1. rhombohedral PtAgCu<sub>3</sub> in R3m, at the lattice parameters of NiAgCu<sub>3</sub>: DFT (LDA) density of states within about 0.2 eV of the Fermi level 0.307 states/eV per atom
2. monoclinic WSnPtS<sub>6</sub> in Cm: r2SCAN+rVV10 (remark: doubtful) density of states within about 0.2 eV of the Fermi level 0.297 states/eV per atom
3. tetragonal V<sub>4</sub>GaGe in P4/mmm: DFT-PBEsol density of states within about 0.2 eV of the Fermi level 0.762 states/eV per atom, shear modulus (Hill average) 91.02 GPa, Young's modulus (Hill average) 234.3 GPa, elastic constant C11 266.2 GPa, elastic constant C12 164.8 GPa, elastic constant C13 119.7 GPa
4. La2AgSn in Fm-3m: DFT-HSE06 density of states within about 0.2 eV of the Fermi level 0.739 states/eV per atom, mean Fermi velocity 2.829 10⁵ m/s
5. tetragonal ordered La<sub>2</sub>TiMg<sub>0.5</sub>Zn<sub>0.5</sub>N in I4/mmm: PBEsol+SOC density of states within about 0.2 eV of the Fermi level 0.952 states/eV per atom, largest spin moment on one atom 0.700 μB, largest orbital moment on one atom, in size 0.024 μB
6. rhombohedral Au<sub>2</sub>CuSn in R3m, (10-10) biaxial strain, ε = -0.5%: DFT-PBEsol density of states within about 0.2 eV of the Fermi level 0.347 states/eV per atom, mean Fermi velocity 9.693 10⁵ m/s, energy relative to the unstrained cell 0.375 meV/atom, mean in-plane stress, positive in tension -0.422 GPa
7. hexagonal Y<sub>2</sub>S in P6<sub>3</sub>mc: optB88-vdW density of states within about 0.2 eV of the Fermi level 0.849 states/eV per atom
8. tetragonal SrMn<sub>2</sub>C<sub>2</sub> in I4/mmm: DFT-PBEsol (remark: doubtful: it relaxed to a cell whose proportions differ from the given one's by over 8%) density of states within about 0.2 eV of the Fermi level 0.703 states/eV per atom, spin polarisation near the Fermi level -10.31 %, shear modulus (Hill average) 66.65 GPa, Young's modulus (Hill average) 167.6 GPa, elastic constant C11 290.0 GPa, elastic constant C12 67.91 GPa
9. cubic ordered Ba<sub>0.5</sub>Sr<sub>0.5</sub>Mg<sub>2</sub> in F-43m: DFT-HSE06 density of states within about 0.2 eV of the Fermi level 0.769 states/eV per atom
10. monoclinic HfSnS<sub>2</sub>Se<sub>2</sub> in Cm, uniaxial strain ∥ [001]: -1.5%: GAM density of states within about 0.2 eV of the Fermi level 0.101 states/eV per atom
11. tetragonal Ti<sub>3</sub>Au in P4/mmm, at the lattice parameters of Ti<sub>3</sub>Cu: DFT-r2SCAN density of states within about 0.2 eV of the Fermi level 0.887 states/eV per atom, mean Fermi velocity 2.229 10⁵ m/s
12. delafossite PdCoO<sub>2</sub> in R-3m: DFT-PBEsol density of states within about 0.2 eV of the Fermi level 0.189 states/eV per atom, mean Fermi velocity 4.493 10⁵ m/s, Drude plasma energy (mean over directions) 3.563 eV, Drude plasma energy (in the basal plane) 4.357 eV, resistivity times mean free path, ρλ (mean over directions) 22.53 10⁻¹⁶ Ω m², resistivity times mean free path, ρλ (in the basal plane) 15.09 10⁻¹⁶ Ω m² [expt.: plasma energy 0.285 eV (single crystal, along c, 295 K, polarized reflectance), plasma energy 4.09 eV (single crystal, in the basal plane, Drude fit to the optical conductivity)]
13. tetragonal Ti<sub>3</sub>C<sub>2</sub>N in I4/mmm: r2SCAN-L density of states within about 0.2 eV of the Fermi level 0.269 states/eV per atom
14. orthorhombic TiIrCu in Cmcm, 2.5 GPa: DFT-HSE06 density of states within about 0.2 eV of the Fermi level 0.187 states/eV per atom
15. monoclinic VNbW<sub>2</sub>C<sub>2</sub> in Pm: HISS density of states within about 0.2 eV of the Fermi level 0.352 states/eV per atom
16. C4 Hf1 Nb1 W2 in Cmmm: DFT-HSE06 density of states within about 0.2 eV of the Fermi level 0.319 states/eV per atom
17. tetragonal MgPd<sub>2</sub>Ga in P4/mmm: HSE12s density of states within about 0.2 eV of the Fermi level 0.308 states/eV per atom
18. hexagonal TiNbSiC in P6<sub>3</sub>mc: DFT (LDA) density of states within about 0.2 eV of the Fermi level 0.415 states/eV per atom
19. tetragonal SrRu<sub>2</sub>As<sub>2</sub> in I4/mmm: DFT-r2SCAN density of states within about 0.2 eV of the Fermi level 0.333 states/eV per atom, Drude plasma energy (mean over directions) 3.449 eV, Drude plasma energy (in the basal plane) 3.513 eV, Drude plasma energy (along c) 3.316 eV, resistivity times mean free path, ρλ (mean over directions) 23.03 10⁻¹⁶ Ω m², resistivity times mean free path, ρλ (in the basal plane) 22.76 10⁻¹⁶ Ω m²
20. MgAuZn in Pm: AM05 density of states within about 0.2 eV of the Fermi level 0.305 states/eV per atom
21. NbAu5 in Cmmm: DFT-HSE06 density of states within about 0.2 eV of the Fermi level 0.619 states/eV per atom
22. tetragonal Sc<sub>2</sub>BiO<sub>2</sub> in I4/mmm: DFT-r2SCAN density of states within about 0.2 eV of the Fermi level 0.110 states/eV per atom, shear modulus (Hill average) 36.07 GPa, Young's modulus (Hill average) 94.87 GPa, elastic constant C11 170.8 GPa, elastic constant C12 90.26 GPa, elastic constant C13 33.25 GPa
23. tetragonal CaLa<sub>2</sub>Cu in P4mm: DFT-r2SCAN density of states within about 0.2 eV of the Fermi level 1.119 states/eV per atom, mean Fermi velocity 2.833 10⁵ m/s, Drude plasma energy (mean over directions) 3.197 eV, Drude plasma energy (in the basal plane) 3.371 eV, Drude plasma energy (along c) 2.818 eV, resistivity times mean free path, ρλ (mean over directions) 19.16 10⁻¹⁶ Ω m²
24. orthorhombic Cr<sub>2</sub>Ir in Cmcm, under +1.12% shear between [100] and [010]: DFT-r2SCAN density of states within about 0.2 eV of the Fermi level 1.030 states/eV per atom, energy relative to the unstrained cell 0.690 meV/atom, shear stress 1.592 GPa
25. CGe5Si2 in P3m1: r2SCAN-L density of states within about 0.2 eV of the Fermi level 0.070 states/eV per atom
26. Pt2Mo-type MoNi2 in Immm: DFT-PBEsol density of states within about 0.2 eV of the Fermi level 0.719 states/eV per atom, mean Fermi velocity 3.822 10⁵ m/s
27. tetragonal Ta<sub>3</sub>Cu in P4/mmm: OFR2 density of states within about 0.2 eV of the Fermi level 0.935 states/eV per atom, mean Fermi velocity 3.501 10⁵ m/s
28. hexagonal Ag<sub>3</sub>Rh in P6<sub>3</sub>/mmc: DFT-PBEsol (remark: doubtful: the average over energy may be far from the value at the Fermi level itself, and can even change the other way) density of states within about 0.2 eV of the Fermi level 0.839 states/eV per atom
29. MgSc3O in Pm-3m, +3% shear strain between [110] and [001]: revTPSS density of states within about 0.2 eV of the Fermi level 0.542 states/eV per atom, energy relative to the unstrained cell 3.831 meV/atom, shear stress 2.292 GPa
30. hexagonal Mg<sub>4</sub>IrRhSn<sub>2</sub> in P-6m2: DFT-PBEsol density of states within about 0.2 eV of the Fermi level 0.402 states/eV per atom, shear modulus (Hill average) 42.94 GPa, Young's modulus (Hill average) 112.1 GPa, elastic constant C11 185.5 GPa, elastic constant C12 110.3 GPa, elastic constant C13 43.80 GPa
31. MgYScPt2 in I-4m2, +1.5% biaxial strain in the (001) plane: TM density of states within about 0.2 eV of the Fermi level 0.726 states/eV per atom, energy relative to the unstrained cell 3.382 meV/atom, mean in-plane stress, positive in tension 1.789 GPa
32. rhombohedral HfTiCN in R3m: DFT-r2SCAN density of states within about 0.2 eV of the Fermi level 0.296 states/eV per atom, mean Fermi velocity 6.762 10⁵ m/s, Drude plasma energy (mean over directions) 6.173 eV, Drude plasma energy (in the basal plane) 6.203 eV, Drude plasma energy (along c) 6.111 eV, resistivity times mean free path, ρλ (mean over directions) 9.705 10⁻¹⁶ Ω m²